Relaxed structures from a DFT study of Ir on Si's site in ZrSiO4 (I41/amd)

They can include metastable forms and reference structures, such as a clean host or a free molecule. Learned potentials proposed many of the starting structures, and made any amorphous part.

A periodic cell (IrO64Si15Zr16, charge +2, atomic moments summing to 2.7 μB), relaxed in r2SCAN with forces of up to 0.33 eV/Å left:
96
Lattice="6.6226 -6.6226 5.988 6.6226 6.6226 5.988 -6.6226 -6.6226 5.988" pbc="T T T"
O 0.497 0.393 0.983
O -1.203 -1.534 2.63
O 1.215 -1.677 2.659
Si -0.002 -1.634 3.733
Zr 3.287 1.657 3.722
O 3.363 -2.899 4.16
O 3.281 -0.442 4.156
O -0.011 -2.873 4.788
O -0.014 -0.416 4.814
Zr 0.023 -4.967 5.24
Si 3.308 -1.671 5.229
O -4.426 -4.968 5.537
O 2.353 -4.966 5.604
O 4.47 1.657 5.624
O -2.03 -4.966 5.682
O 2.031 1.657 5.655
O 2.083 -1.663 6.297
O 4.529 -1.693 6.309
O 4.962 -4.966 6.405
Si -3.286 -4.967 6.708
Zr -0.008 -1.664 6.722
Zr 6.624 -1.568 6.702
Si 3.262 1.656 6.714
Zr 6.624 4.879 6.704
Si 3.366 -4.966 6.859
O 7.121 -3.702 6.971
O 0.033 -6.176 7.13
O 0.034 -3.756 7.13
O 6.565 0.448 7.157
O 6.565 2.864 7.158
O -3.375 -6.174 7.794
O -3.375 -3.758 7.793
O 3.312 0.436 7.783
O 3.312 2.876 7.783
O 3.179 -6.191 7.891
O 3.181 -3.743 7.893
Ir 6.359 -4.966 8.061
Zr -3.321 -8.268 8.215
Zr 3.289 -8.278 8.235
Si -0.057 -4.966 8.205
Zr 3.288 -1.655 8.232
Si 6.592 1.656 8.233
O 1.2 -8.287 8.646
O -1.238 -8.237 8.634
O 5.421 -1.779 8.617
O -1.238 -1.697 8.634
O 1.201 -1.645 8.646
O 7.838 -1.632 8.646
O -1.298 -4.967 9.251
O 1.099 -4.967 9.338
O 5.405 1.655 9.322
O 7.818 1.655 9.296
O 7.686 -4.965 9.369
O 5.205 -4.974 9.451
Zr 9.865 1.657 9.625
Si -0.025 -8.267 9.707
Si -0.025 -1.666 9.707
Si 6.621 -1.677 9.721
Zr 3.355 1.657 9.683
Zr 3.096 -4.966 9.803
O 3.334 -9.492 10.127
O 9.903 -2.868 10.144
O 3.336 -0.441 10.127
O 9.986 -0.41 10.148
O 3.284 -7.052 10.17
O 3.285 -2.879 10.169
O -0.035 -9.497 10.768
O -0.035 -7.049 10.788
O -0.035 -2.883 10.789
O 6.608 -2.897 10.801
O -0.035 -0.437 10.77
O 6.612 -0.439 10.776
Zr 0.173 -11.589 11.088
Si 3.309 -8.284 11.218
Zr -0.097 -4.965 11.207
Si 3.309 -1.649 11.219
Si 9.93 -1.639 11.216
Zr 6.541 -4.968 11.329
O 1.987 -4.966 11.68
O 4.45 -4.965 11.676
O 2.079 -8.258 12.277
O 4.522 -8.3 12.296
O 2.078 -1.674 12.277
O 4.522 -1.633 12.297
O 8.705 -1.648 12.285
O 11.15 -1.617 12.297
Si 3.231 -4.966 12.72
Zr 6.614 -1.645 12.709
O 6.533 -6.191 13.17
O 6.534 -3.741 13.17
O 3.25 -6.187 13.785
O 3.249 -3.746 13.786
Zr 3.304 -8.287 14.204
Si 6.553 -4.967 14.227
O 7.835 -4.967 15.223
O 5.374 -4.966 15.367

A periodic cell (IrO64Si15Zr16, charge -5), relaxed in r2SCAN with forces of up to 0.46 eV/Å left:
96
Lattice="6.6226 -6.6226 5.988 6.6226 6.6226 5.988 -6.6226 -6.6226 5.988" pbc="T T T"
O -1.227 -1.646 2.647
O 1.216 -1.707 2.697
Zr 3.085 1.684 3.677
Si -0.032 -1.681 3.751
O 1.325 0.676 3.777
O 3.506 -0.448 4.137
O 3.315 -2.875 4.184
O 0.01 -2.927 4.79
O -0.317 -0.576 4.91
Si 3.321 -1.622 5.213
Zr -0.052 -5.085 5.284
O -4.523 -4.919 5.585
O -2.157 -4.973 5.661
O 2.076 -4.957 5.679
O 4.499 -4.966 5.655
O 4.549 1.694 5.738
O 2.084 1.852 5.735
O 2.076 -1.585 6.245
O 4.51 -1.63 6.31
Zr 6.619 -1.651 6.628
Si 3.297 -4.954 6.744
Zr -0.018 -1.678 6.717
Zr 6.632 5.087 6.723
Si -3.402 -4.912 6.767
Si 3.309 1.709 6.754
O 6.634 -3.653 6.874
O 6.719 -6.215 7
O -0.037 -3.73 7.188
O 6.587 0.431 7.16
O 6.621 2.882 7.184
O -0.049 -6.16 7.268
O -3.076 -3.664 7.748
O -3.28 -6.201 7.753
O 3.28 -6.184 7.791
O 3.271 -3.715 7.779
O 3.3 0.45 7.795
O 3.344 2.904 7.856
Zr -3.308 -8.242 8.234
Zr 3.312 -8.248 8.223
Zr 3.395 -1.665 8.229
Si 6.615 1.646 8.235
Si -0.067 -4.92 8.295
Ir 7.317 -4.65 8.448
O -1.228 -8.241 8.59
O 1.246 -8.221 8.632
O 5.472 -1.937 8.592
O 1.271 -1.698 8.635
O -1.193 -1.65 8.642
O 7.885 -1.57 8.631
O 1.174 -4.911 9.331
Si 6.827 -2.642 9.306
O 5.385 1.637 9.296
O 7.841 1.635 9.295
O -1.275 -4.919 9.365
O 5.225 -5.023 9.467
Si -0.01 -8.227 9.644
Si 0.04 -1.665 9.689
Zr 3.313 1.668 9.738
Zr 9.904 1.666 9.748
Zr 3.345 -4.961 9.789
O 9.935 -2.829 10.132
O 3.348 -0.437 10.129
O 3.351 -9.482 10.157
O 3.279 -7.065 10.153
O 3.299 -2.856 10.159
O 9.968 -0.405 10.17
O -0.043 -9.466 10.657
O -0.013 -7.028 10.749
O 0.024 -0.421 10.698
O 0.008 -2.851 10.795
O 6.554 -2.851 10.892
O 6.62 -0.377 10.948
Zr 6.591 -5.042 11.102
Zr -0.015 -11.585 11.24
Si 3.32 -8.267 11.223
Zr -0.055 -4.926 11.237
Si 3.315 -1.641 11.217
Si 9.942 -1.636 11.217
O 2.041 -4.958 11.703
O 4.492 -4.981 11.77
O 2.084 -8.272 12.254
O 4.493 -8.255 12.334
O 4.496 -1.666 12.308
O 8.743 -1.653 12.297
O 2.092 -1.637 12.277
O 11.161 -1.64 12.281
Zr 6.611 -1.592 12.608
Si 3.255 -4.953 12.771
O 6.655 -6.21 13.165
O 6.592 -3.716 13.165
O 3.257 -6.177 13.831
O 3.255 -3.726 13.832
Zr 3.308 -8.271 14.217
Si 6.611 -4.949 14.19
O 5.375 -4.98 15.261
O 7.845 -4.947 15.258

A periodic cell (IrO64Si15Zr16, charge -4, atomic moments summing to 0.9 μB), relaxed in r2SCAN with forces of up to 0.39 eV/Å left:
96
Lattice="6.6226 -6.6226 5.988 6.6226 6.6226 5.988 -6.6226 -6.6226 5.988" pbc="T T T"
O 1.218 -1.683 2.704
O -1.226 -1.641 2.65
Zr 3.104 1.665 3.722
Si -0.032 -1.679 3.756
O 1.292 0.761 3.772
O 3.46 -0.449 4.142
O 3.317 -2.877 4.176
O 0.016 -2.932 4.786
O -0.288 -0.58 4.932
Si 3.315 -1.634 5.215
Zr 0.002 -5.1 5.264
O 4.511 -4.974 5.643
O -4.502 -4.928 5.614
O -2.098 -4.979 5.659
O 2.1 -4.956 5.679
O 4.528 1.688 5.693
O 2.08 1.841 5.75
O 2.079 -1.608 6.26
O 4.508 -1.618 6.304
Zr 6.61 -1.611 6.617
Si -3.32 -4.952 6.722
Si 3.324 -4.959 6.742
Zr -0.021 -1.7 6.719
Zr 6.629 5.09 6.721
Si 3.322 1.706 6.754
O 6.551 -3.61 6.858
O 6.702 -6.216 6.975
O 6.585 0.456 7.142
O -0.018 -3.742 7.179
O 6.619 2.89 7.177
O -0.017 -6.167 7.254
O -3.34 -6.181 7.775
O 3.305 -6.183 7.799
O -3.265 -3.716 7.765
O 3.317 -3.731 7.793
O 3.308 0.451 7.795
O 3.365 2.898 7.855
Zr -3.317 -8.256 8.231
Zr 3.315 -8.254 8.22
Zr 3.376 -1.66 8.224
Si 6.62 1.659 8.231
Si -0.035 -4.929 8.285
Ir 7.173 -4.582 8.449
O -1.233 -8.233 8.597
O 1.248 -8.22 8.629
O 5.444 -1.853 8.604
O -1.208 -1.676 8.638
O 1.259 -1.702 8.636
O 7.877 -1.555 8.627
O -1.263 -4.922 9.333
O 1.204 -4.915 9.328
O 5.395 1.633 9.294
O 7.853 1.634 9.287
Si 6.771 -2.539 9.353
O 5.311 -5.074 9.468
Si -0.007 -8.226 9.644
Si 0.026 -1.671 9.688
Zr 3.321 1.665 9.728
Zr 9.923 1.662 9.744
Zr 3.378 -4.969 9.767
O 9.915 -2.84 10.125
O 3.328 -0.437 10.132
O 3.336 -9.491 10.156
O 3.299 -7.065 10.156
O 3.323 -2.867 10.159
O 9.965 -0.414 10.16
O -0.023 -9.463 10.661
O -0.016 -7.018 10.741
O 0.015 -0.423 10.694
O 0.004 -2.855 10.792
O 6.513 -2.862 10.921
O 6.646 -0.388 10.942
Zr -0.006 -11.589 11.241
Si 3.312 -8.276 11.222
Zr 6.594 -5.05 11.195
Zr -0.043 -4.916 11.224
Si 3.313 -1.647 11.217
Si 9.939 -1.643 11.213
O 2.053 -4.961 11.685
O 4.494 -4.981 11.742
O 4.483 -8.311 12.339
O 2.075 -8.25 12.255
O 2.087 -1.653 12.276
O 8.744 -1.663 12.299
O 4.49 -1.633 12.316
O 11.161 -1.649 12.275
Zr 6.613 -1.591 12.62
Si 3.26 -4.955 12.758
O 6.649 -6.213 13.18
O 6.599 -3.724 13.18
O 3.278 -6.179 13.819
O 3.27 -3.731 13.821
Zr 3.295 -8.264 14.215
Si 6.621 -4.954 14.21
O 5.384 -4.981 15.271
O 7.859 -4.954 15.27

A periodic cell (IrO64Si15Zr16, charge -2, atomic moments summing to 0.9 μB), relaxed in r2SCAN with forces of up to 0.13 eV/Å left:
96
Lattice="6.6226 -6.6226 5.988 6.6226 6.6226 5.988 -6.6226 -6.6226 5.988" pbc="T T T"
O -1.187 -1.722 2.665
O 1.262 -1.702 2.674
Si 0.04 -1.68 3.733
Zr 3.168 1.634 3.724
O 3.328 -0.453 4.149
O 3.316 -2.891 4.165
O 0.03 -2.905 4.807
O 0.007 -0.484 4.83
Si 3.324 -1.662 5.229
Zr 0.019 -4.98 5.256
O -4.487 -4.958 5.629
O 4.536 -4.912 5.587
O 2.125 -5.061 5.742
O -2.07 -4.965 5.678
O 4.537 1.64 5.662
O 2.099 1.66 5.682
O 2.102 -1.651 6.288
O 4.531 -1.662 6.308
Si -3.307 -4.983 6.732
Si 3.403 -4.921 6.735
Zr 6.625 -1.809 6.729
Zr 0.01 -1.654 6.712
Si 3.327 1.652 6.729
Zr 6.67 4.905 6.654
O 6.714 -6.371 6.925
O 6.547 -3.77 7.028
O -0.017 -6.192 7.158
O 0.008 -3.762 7.159
O 6.632 0.383 7.169
O 6.65 2.817 7.158
O -3.317 -6.214 7.786
O 3.797 -6.103 7.828
O -3.339 -3.773 7.81
O 3.277 -3.712 7.793
O 3.321 0.437 7.807
O 3.326 2.88 7.8
Zr -3.293 -8.302 8.226
Zr 3.369 -8.298 8.231
Si -0.007 -4.977 8.247
Zr 3.322 -1.652 8.233
Si 6.637 1.601 8.232
Ir 5.939 -5.433 8.458
O -1.203 -8.281 8.636
O 1.257 -8.25 8.641
O -1.228 -1.728 8.633
O 1.22 -1.682 8.592
O 7.852 -1.689 8.638
O 5.403 -1.646 8.706
O -1.243 -4.984 9.298
O 1.24 -5.02 9.28
O 5.411 1.648 9.302
O 7.85 1.638 9.328
O 7.743 -5.034 9.37
Si 0.024 -8.285 9.703
Si 0.015 -1.714 9.676
Si 6.66 -1.673 9.74
Zr 9.956 1.631 9.736
Zr 3.32 1.653 9.723
Zr 3.406 -4.915 9.806
O 5.255 -4.094 9.765
O 3.34 -9.504 10.138
O 3.321 -7.081 10.115
O 9.893 -2.89 10.167
O 3.118 -2.827 10.15
O 9.978 -0.459 10.155
O 3.332 -0.414 10.164
O 0.037 -9.529 10.721
O 0.037 -0.48 10.693
O 0.001 -7.086 10.785
O 0.04 -2.931 10.755
O 6.627 -0.412 10.78
O 6.923 -2.77 10.915
Si 3.319 -8.281 11.21
Zr -0.009 -5.032 11.218
Zr 6.605 -4.919 11.167
Si 9.963 -1.667 11.23
Si 3.317 -1.645 11.219
Zr 0.035 -11.619 11.268
O 2.086 -4.985 11.665
O 4.516 -5.171 11.752
O 4.571 -1.707 12.247
O 2.103 -8.301 12.276
O 4.53 -8.292 12.29
O 2.143 -1.664 12.325
O 11.195 -1.74 12.274
O 8.802 -1.516 12.364
Zr 6.673 -1.649 12.721
Si 3.277 -5.034 12.76
O 6.651 -6.213 13.158
O 6.618 -3.74 13.17
O 3.229 -6.231 13.846
O 3.32 -3.784 13.799
Zr 3.304 -8.314 14.217
Si 6.634 -4.986 14.212
O 5.397 -5.01 15.259
O 7.87 -4.969 15.268

A periodic cell (IrO64Si15Zr16, charge -3), relaxed in r2SCAN with forces of up to 0.27 eV/Å left:
96
Lattice="6.6226 -6.6226 5.988 6.6226 6.6226 5.988 -6.6226 -6.6226 5.988" pbc="T T T"
O 1.183 -1.201 2.645
O -1.227 -1.679 2.657
Si -0.024 -1.57 3.72
Zr 3.356 1.665 3.813
O 3.177 -2.818 4.103
O 3.412 -0.425 4.199
O 0.081 -2.849 4.723
O -0.064 -0.439 4.865
Zr -0.072 -4.963 5.236
Si 3.323 -1.658 5.233
O -4.506 -4.878 5.509
O 4.395 -4.704 5.548
O -2.154 -4.984 5.685
O 2.021 -4.986 5.686
O 4.569 1.676 5.705
O 2.116 1.664 5.757
O 4.539 -1.73 6.303
O 2.105 -1.63 6.295
O 5.776 -6.325 6.695
Si 3.288 -4.944 6.718
Zr 6.639 -1.84 6.747
Zr 0.015 -1.645 6.714
Zr 6.608 5.09 6.654
Si -3.476 -5.022 6.777
Si 3.346 1.65 6.777
O 6.709 -3.863 7.087
O -0.022 -3.755 7.127
O -0.019 -6.197 7.165
O 6.614 0.394 7.169
O 6.668 2.883 7.183
O -3.078 -6.235 7.812
O 3.302 -6.199 7.754
O -3.324 -3.754 7.804
O 3.303 -3.745 7.81
O 3.371 0.403 7.814
O 3.334 2.866 7.848
Ir 7.212 -5.687 7.892
Zr -3.273 -8.251 8.228
Zr 3.327 -8.275 8.217
Si 0.024 -4.965 8.23
Zr 3.336 -1.682 8.232
Si 6.619 1.636 8.214
O 1.248 -1.758 8.585
O -1.197 -1.679 8.649
O -1.208 -8.306 8.653
O 1.231 -8.28 8.655
O 5.42 -1.71 8.659
O 7.862 -1.669 8.664
O 1.246 -4.972 9.283
O -1.173 -4.93 9.32
O 7.821 1.619 9.312
O 5.403 1.657 9.308
O 5.364 -4.926 9.503
O 8.025 -4.923 9.51
Si 0.012 -8.279 9.729
Zr 3.451 -4.974 9.749
Si 0.059 -1.714 9.681
Si 6.638 -1.658 9.725
Zr 3.299 1.658 9.74
Zr 9.895 1.671 9.739
O 3.342 -9.482 10.133
O 9.939 -2.855 10.131
O 3.327 -7.069 10.157
O 3.305 -2.88 10.161
O 3.324 -0.46 10.155
O 9.972 -0.425 10.197
O 0.205 -0.465 10.669
O -0.015 -9.508 10.771
O 0.007 -7.067 10.793
O 0.029 -2.895 10.783
O 6.662 -2.832 10.83
O 6.603 -0.422 10.781
Zr 6.608 -4.935 11.143
Si 3.321 -8.289 11.221
Zr 0.043 -4.985 11.232
Si 3.329 -1.673 11.231
Si 9.93 -1.672 11.228
Zr -0.045 -11.632 11.266
O 2.091 -4.991 11.671
O 4.535 -4.97 11.776
O 2.104 -8.301 12.291
O 4.538 -8.303 12.297
O 11.12 -1.838 12.291
O 2.142 -1.68 12.331
O 4.561 -1.699 12.286
O 8.703 -1.65 12.288
Zr 6.635 -1.667 12.723
Si 3.28 -4.984 12.765
O 6.606 -3.739 13.15
O 6.629 -6.221 13.164
O 3.263 -6.217 13.821
O 3.247 -3.751 13.824
Zr 3.325 -8.317 14.222
Si 6.61 -4.977 14.203
O 5.365 -4.995 15.247
O 7.853 -4.958 15.229

A periodic cell (IrO64Si15Zr16, charge -3, atomic moments summing to 1.8 μB), relaxed in r2SCAN with forces of up to 0.18 eV/Å left:
96
Lattice="6.6226 -6.6226 5.988 6.6226 6.6226 5.988 -6.6226 -6.6226 5.988" pbc="T T T"
O -1.243 -1.694 2.702
O 1.238 -1.738 2.697
Si 0 -1.671 3.738
Zr 3.343 1.673 3.802
O 3.272 -2.831 4.11
O 3.338 -0.423 4.173
O -0.012 -2.893 4.817
O 0.035 -0.481 4.839
Zr -0.006 -4.979 5.233
Si 3.321 -1.653 5.221
O 4.402 -4.67 5.539
O -4.491 -4.937 5.627
O -2.079 -4.976 5.672
O 2.05 -4.984 5.681
O 4.557 1.662 5.69
O 2.116 1.676 5.759
O 2.106 -1.675 6.292
O 4.53 -1.656 6.294
O 5.666 -6.326 6.684
Si -3.312 -4.954 6.74
Si 3.316 -4.948 6.716
Zr 6.635 -1.765 6.701
Zr 0.02 -1.66 6.732
Zr 6.596 5.112 6.732
Si 3.35 1.654 6.777
O 6.598 -3.708 7.019
O 0 -6.196 7.156
O 0.003 -3.758 7.159
O 6.635 0.424 7.162
O 6.622 2.878 7.151
O -3.275 -6.183 7.801
O 3.267 -6.197 7.762
O 3.333 -3.752 7.816
O -3.275 -3.728 7.796
O 3.358 0.412 7.819
O 3.329 2.859 7.86
Ir 6.99 -5.645 7.991
Zr -3.318 -8.266 8.219
Zr 3.32 -8.28 8.217
Si 0.035 -4.978 8.238
Zr 3.345 -1.677 8.225
Si 6.618 1.658 8.211
O -1.221 -8.251 8.63
O 1.227 -8.264 8.631
O 1.258 -1.723 8.604
O 5.413 -1.672 8.655
O 7.872 -1.663 8.669
O -1.187 -1.645 8.66
O -1.187 -4.971 9.301
O 1.256 -4.976 9.293
O 5.405 1.651 9.304
O 7.833 1.657 9.303
O 5.392 -5.043 9.432
O 8 -4.918 9.513
Si 0.003 -8.252 9.7
Zr 3.434 -4.978 9.73
Si 0.065 -1.683 9.708
Si 6.636 -1.672 9.713
Zr 3.293 1.651 9.743
Zr 9.926 1.686 9.726
O 3.315 -7.072 10.148
O 9.94 -2.851 10.124
O 3.321 -9.499 10.162
O 3.324 -2.877 10.161
O 3.321 -0.447 10.152
O 9.987 -0.418 10.204
O -0.01 -9.489 10.717
O 0.211 -0.448 10.716
O 0.014 -7.045 10.775
O 0.025 -2.901 10.762
O 6.619 -2.86 10.813
O 6.621 -0.441 10.778
Si 3.325 -8.28 11.224
Zr 0.041 -4.957 11.236
Zr 6.641 -4.97 11.16
Si 3.313 -1.66 11.227
Si 9.936 -1.674 11.231
Zr -0.062 -11.596 11.315
O 2.11 -4.976 11.661
O 4.552 -4.978 11.72
O 2.117 -8.278 12.299
O 4.547 -8.271 12.296
O 11.109 -1.868 12.31
O 2.118 -1.658 12.317
O 4.542 -1.658 12.286
O 8.695 -1.659 12.274
Si 3.311 -4.977 12.741
Zr 6.623 -1.669 12.712
O 6.651 -6.208 13.151
O 6.611 -3.741 13.159
O 3.289 -6.2 13.808
O 3.309 -3.749 13.8
Zr 3.328 -8.281 14.227
Si 6.629 -4.979 14.217
O 5.381 -5.012 15.251
O 7.866 -4.958 15.256

A periodic cell (IrO64Si15Zr16, charge -4, atomic moments summing to 0.9 μB), relaxed in r2SCAN with forces of up to 0.37 eV/Å left:
96
Lattice="6.6226 -6.6226 5.988 6.6226 6.6226 5.988 -6.6226 -6.6226 5.988" pbc="T T T"
O -1.169 -1.68 2.69
O 1.287 -1.664 2.725
Si 0.042 -1.64 3.762
Zr 3.239 1.675 3.793
O 3.396 -2.841 4.182
O 3.349 -0.422 4.207
O 0.005 -2.863 4.841
O 0.062 -0.461 4.885
Zr 0.06 -4.939 5.271
Si 3.34 -1.644 5.268
O 2.112 -4.735 5.631
O 4.466 -5.084 5.697
O -4.492 -4.918 5.679
O -2.07 -4.931 5.692
O 4.606 1.665 5.731
O 2.184 1.653 5.78
O 2.114 -1.64 6.326
O 4.537 -1.65 6.356
Zr 6.668 5.019 6.716
Si -3.295 -4.946 6.762
Zr 6.641 -1.775 6.768
Zr 0.025 -1.633 6.757
Si 3.41 1.681 6.823
Si 3.264 -5.164 6.857
O 6.814 -6.295 7.01
O 6.504 -3.713 7.11
O 2.411 -6.555 7.162
O -0.146 -6.143 7.177
O 0.027 -3.723 7.213
O 6.662 0.411 7.206
O 6.663 2.866 7.187
O -3.308 -6.168 7.831
O 3.198 -3.792 7.838
O -3.279 -3.72 7.815
O 3.374 0.432 7.866
O 3.436 2.898 7.895
O 4.279 -5.924 8.133
Zr 3.355 -8.089 8.188
Si 6.656 1.646 8.249
Zr -3.258 -8.256 8.263
Si 0.007 -4.96 8.283
Zr 3.341 -1.701 8.251
O 1.258 -8.306 8.689
O -1.183 -8.234 8.692
O -1.194 -1.66 8.657
O 1.257 -1.673 8.668
O 7.866 -1.725 8.707
O 5.416 -1.614 8.716
Ir 6.029 -5.241 8.769
O 1.239 -5.013 9.339
O 7.884 1.674 9.31
O -1.208 -4.949 9.355
O 5.458 1.645 9.352
O 7.896 -4.846 9.49
Si 0.028 -1.678 9.726
Si 0.04 -8.279 9.755
Zr 3.502 -4.899 9.822
Si 6.644 -1.656 9.772
Zr 3.333 1.708 9.765
Zr 9.956 1.669 9.829
O 10.092 -2.869 10.124
O 3.341 -9.47 10.203
O 3.292 -7.023 10.189
O 3.378 -2.823 10.189
O 9.839 -0.465 10.206
O 3.333 -0.401 10.201
O 0.022 -0.446 10.745
O 0.022 -9.507 10.798
O 0.037 -7.069 10.829
O 0.042 -2.889 10.8
O 6.743 -0.409 10.823
O 6.564 -2.806 10.899
Si 3.324 -8.251 11.247
Si 9.93 -1.712 11.249
Zr 0.049 -4.99 11.256
Zr 6.725 -4.903 11.28
Si 3.377 -1.611 11.268
Zr -0.012 -11.61 11.401
O 2.131 -4.938 11.727
O 4.582 -4.95 11.731
O 8.72 -2.116 12.23
O 2.121 -8.267 12.338
O 4.55 -8.229 12.316
O 2.159 -1.686 12.329
O 4.591 -1.603 12.341
O 11.164 -1.603 12.3
Si 3.35 -4.951 12.788
Zr 6.742 -1.612 12.764
O 6.649 -6.188 13.238
O 6.598 -3.705 13.256
O 3.343 -6.183 13.847
O 3.366 -3.727 13.849
Zr 3.326 -8.276 14.251
Si 6.638 -4.949 14.296
O 7.889 -4.948 15.322
O 5.41 -4.975 15.359

A periodic cell (IrO64Si15Zr16, charge -5), relaxed in r2SCAN with forces of up to 0.22 eV/Å left:
96
Lattice="6.6226 -6.6226 5.988 6.6226 6.6226 5.988 -6.6226 -6.6226 5.988" pbc="T T T"
O 1.142 -1.692 2.594
O -1.582 -2.559 3.346
Si -0.204 -1.69 3.605
Zr 3.206 1.682 3.711
O 3.254 -2.802 4.075
O 3.335 -0.407 4.119
O 0.281 -2.85 4.826
O -0.111 -0.499 4.767
Zr 0.186 -4.912 5.235
Si 3.33 -1.625 5.183
O 4.553 -4.638 5.368
O -4.435 -5.024 5.582
O -2.005 -4.855 5.641
O 4.555 1.695 5.63
O 2.278 -5.038 5.669
O 2.121 1.675 5.689
O 4.563 -1.637 6.229
O 2.152 -1.579 6.29
Zr 0.043 -1.637 6.618
Zr 6.642 5.232 6.623
Si -3.258 -4.941 6.682
Zr 6.657 -1.728 6.671
Si 3.356 1.676 6.718
Si 3.714 -5.019 6.755
O 6.681 -3.679 6.97
O 0.031 -6.137 7.124
O 0.091 -3.711 7.137
O 6.673 0.451 7.107
O 6.599 2.902 7.131
Ir 6.151 -5.531 7.603
O -3.248 -6.169 7.744
O -3.34 -3.72 7.749
O 3.189 -6.186 7.83
O 3.418 -3.719 7.756
O 3.415 0.443 7.763
O 3.33 2.89 7.786
Zr -3.366 -8.236 8.196
Si 0.033 -4.928 8.213
Zr 3.362 -1.654 8.187
Si 6.653 1.666 8.183
Zr 3.494 -8.243 8.281
O 5.579 -7.302 8.324
O -1.22 -8.219 8.592
O 1.244 -8.167 8.557
O -1.183 -1.637 8.579
O 1.269 -1.619 8.594
O 5.442 -1.636 8.622
O 7.892 -1.615 8.652
O -1.212 -4.908 9.241
O 1.229 -4.893 9.297
O 5.487 1.505 9.296
O 7.894 1.683 9.257
O 7.914 -5.048 9.383
O 5.317 -4.785 9.447
Si 0.032 -8.17 9.63
Si 0.04 -1.62 9.647
Zr 3.373 -4.942 9.732
Si 6.66 -1.627 9.695
Zr 9.982 1.703 9.695
Zr 3.411 1.758 9.694
O 3.285 -2.818 10.124
O 9.957 -2.845 10.098
O 3.382 -0.384 10.103
O 10.039 -0.422 10.125
O 2.86 -9.506 10.216
O 3.366 -7.06 10.175
O 0.043 -9.389 10.674
O 0.023 -6.967 10.714
O 0.031 -2.818 10.727
O 0.03 -0.37 10.678
O 6.664 -2.827 10.773
O 6.68 -0.41 10.775
Zr 6.65 -4.971 11.027
Zr 0.062 -11.482 11.144
Si 3.274 -8.307 11.203
Zr 0.003 -4.9 11.201
Si 3.349 -1.591 11.177
Si 9.96 -1.647 11.192
O 2.102 -4.932 11.643
O 4.553 -4.947 11.698
O 4.529 -8.39 12.237
O 2.128 -1.559 12.247
O 4.56 -1.637 12.247
O 8.734 -1.647 12.224
O 2.119 -8.151 12.331
O 11.177 -1.71 12.255
Si 3.318 -4.943 12.711
Zr 6.681 -1.638 12.678
O 6.674 -6.191 13.053
O 6.69 -3.705 13.091
O 3.329 -6.172 13.768
O 3.296 -3.702 13.754
Si 6.699 -4.96 14.113
Zr 3.339 -8.262 14.185
O 5.441 -4.949 15.129
O 7.935 -5.004 15.161

A periodic cell (IrO64Si15Zr16, charge -3, atomic moments summing to 1.7 μB), relaxed in r2SCAN with forces of up to 0.44 eV/Å left:
96
Lattice="6.6226 -6.6226 5.988 6.6226 6.6226 5.988 -6.6226 -6.6226 5.988" pbc="T T T"
O -1.177 -1.683 2.701
O 1.274 -1.67 2.723
Si 0.037 -1.649 3.77
Zr 3.277 1.68 3.788
O 3.383 -2.838 4.176
O 3.344 -0.419 4.207
O 0.008 -2.866 4.851
O 0.051 -0.449 4.872
Zr 0.065 -4.952 5.27
Si 3.336 -1.644 5.268
O 2.112 -4.755 5.623
O 4.478 -5.059 5.694
O -4.5 -4.949 5.694
O -2.07 -4.943 5.694
O 4.606 1.67 5.729
O 2.189 1.647 5.782
O 2.108 -1.631 6.327
O 4.538 -1.655 6.352
Zr 6.657 5 6.741
Si 3.273 -5.15 6.846
Si -3.293 -4.951 6.767
Zr 6.646 -1.746 6.756
Zr 0.024 -1.646 6.765
Si 3.416 1.681 6.827
O 6.708 -6.29 7.095
O 6.562 -3.701 7.105
O 2.452 -6.545 7.207
O -0.125 -6.157 7.177
O 0.029 -3.73 7.214
O 6.658 0.418 7.199
O 6.654 2.865 7.192
O -3.307 -6.166 7.845
O 3.162 -3.785 7.837
O -3.265 -3.72 7.815
O 3.382 0.436 7.87
O 3.427 2.9 7.894
Zr 3.352 -8.118 8.196
O 4.311 -5.847 8.151
Zr 3.336 -1.693 8.246
Zr -3.265 -8.26 8.261
Si 0.011 -4.968 8.276
Si 6.655 1.644 8.257
O 1.25 -8.323 8.679
O -1.186 -8.246 8.687
Ir 6.064 -5.089 8.717
O 1.255 -1.663 8.68
O 7.867 -1.714 8.703
O -1.188 -1.642 8.67
O 5.419 -1.624 8.7
O 1.244 -5.007 9.343
O 7.887 1.663 9.309
O -1.197 -4.958 9.355
O 5.456 1.637 9.357
O 7.921 -4.785 9.505
Si 0.031 -1.665 9.744
Si 0.037 -8.286 9.751
Zr 3.408 -4.907 9.803
Si 6.641 -1.67 9.766
Zr 3.334 1.701 9.776
Zr 9.959 1.672 9.82
O 10.097 -2.869 10.124
O 3.336 -9.475 10.209
O 3.291 -7.027 10.176
O 3.373 -2.836 10.19
O 9.849 -0.457 10.204
O 3.335 -0.412 10.195
O 0.019 -9.511 10.801
O 0.041 -7.07 10.823
O 0.04 -2.886 10.811
O 0.038 -0.444 10.791
O 6.733 -0.438 10.833
O 6.523 -2.862 10.853
Si 3.327 -8.25 11.248
Si 9.925 -1.708 11.245
Zr 0.042 -4.985 11.259
Zr 6.762 -4.947 11.306
Si 3.366 -1.618 11.267
Zr -0.011 -11.602 11.392
O 4.582 -4.959 11.673
O 2.133 -4.946 11.719
O 8.697 -2.099 12.21
O 2.123 -8.254 12.337
O 4.557 -8.227 12.314
O 2.146 -1.672 12.331
O 4.582 -1.61 12.338
O 11.152 -1.615 12.308
Si 3.37 -4.955 12.769
Zr 6.716 -1.633 12.758
O 6.661 -6.19 13.229
O 6.605 -3.733 13.233
O 3.366 -6.181 13.834
O 3.382 -3.729 13.831
Zr 3.333 -8.271 14.25
Si 6.645 -4.959 14.299
O 7.888 -4.953 15.331
O 5.421 -4.981 15.363
